formula & symmetry & case & functional & result & observed \\
\hline
cubic perovskite barium titanium oxide & - & (001) biaxial strain, ε = -2.4% & GGA-PBEsol & electron effective mass 0.56 mₑ & unstrained BaTiO3 (P4mm): electron mass = 6.5 m_e \\
double perovskite strontium nickel tungstate & No. 87 & - & GGA-PBEsol & largest atomic spin magnetic moment 1.573 μB & ordered moment = 1.9 μB (for Ni, give or take 0.2, at 1.5 K, by neutron diffraction, on a powder) \\